First-principles data

At the PBEsol level, the Ga(i)[0] defect in ordered GaP0.25As0.75 (Pmm2) (32 atoms per supercell) shows a theoretical largest energy gap near the Fermi level of 0.719 eV and a theoretical E_LUMO − E_HOMO of 0.000 eV. When GaP0.25As0.75 (alloy, F-43m) is measured, the band gap is 1.72 eV (film, photoluminescence).